First-principles data

At the revTPSS level, WO3 (P4/nmm) (remark: doubtful: it includes the strain energy of another functional's geometry) shows a formation energy per atom of -1.99 eV per atom. When WO3 (P21/c) is measured, the formation enthalpy is -842.9 kJ/mol. At the r²SCAN+D3(BJ)-ATM level, MgSc5Zn4 (P4/mmm) shows a formation energy per atom of -0.35 eV per atom.